Benchmark for PrCuO2 (R-3m)

Lattice constant a. Calculations give 3.746 Å with DFT (PBE). Experiment gives 3.752 Å (delafossite) and 3.75 Å (diffraction).

Volume. Calculations give 17.7 Å³/atom with HSE06 hybrid DFT, 17.69 Å³/atom with r2SCAN meta-GGA, 17.84 Å³/atom with PET-OMat-S (machine-learned potential), 17.35 Å³/atom with DFT (PBE), 17.63 Å³/atom with r2SCANh, 17.52 Å³/atom with r2SCAN+rVV10 and 17.93 Å³/atom with MACE-MPA-0 (machine-learned potential). Measurements give 17.34 Å³/atom (diffraction).

Lattice constant c. Calculations give 17.13 Å with DFT (PBE). In the lab it is 17.086 Å (delafossite).